DFT results

When triclinic MnC18N5H16O4 [P-1, No. 2] is calculated with r2SCAN+rVV10, the atomic volume is 9 Å³ per atom. As measured, it has a volume of 9.96 Å³/atom (296 K, diffraction). When tetragonal YCu2Sn2 [P4/nmm, No. 129] (+2% equibiaxial strain in (001), other strain components zero) is calculated with r2SCAN+D3(BJ)-ATM, the E_strained − E_unstrained is 9.716 meV atom⁻¹ and the avg. in-plane stress (+ = tension) is 3.726 GPa.